Simulation summary

compound & symmetry & system & method & remark & result & expt. \\
\hline
GeSi$_5$N$_8$ & I-4, no. 82 & neutral silicon vacancy defect (Vac$_{Si}$) (site 1 of 2), 28 atoms per supercell, pure elements as reference & PBE+D3(BJ) & doubtful: it includes the strain energy of another functional's geometry & formation enthalpy 10.42 eV & - \\
corundum-type Ti$_2$O$_3$(0001) surface & - & 9.3-Å-thick slab & DFT-PBEsol & - & E$_{vac}$ − E$_F$ 3.20 eV & Ti2O3 (R-3c): work function = 3.9 eV (single crystal, (10-12) face, UHV cleaved) \\
YGa$_2$ & P6/mmm, no. 191 & - & PET-OMAD-S (machine-learned potential) & - & E$_{form}$ -0.71 eV atom⁻¹ & formation enthalpy = -204.3 kJ/mol (powder, high-temperature direct synthesis calorimetry) \\
Ti$_3$Sn$_2$Sb$_2$ & C2/m, no. 12 & - & SevenNet-l3i5 (machine-learned potential) & - & E$_{form}$ -0.33 eV atom⁻¹ & - \\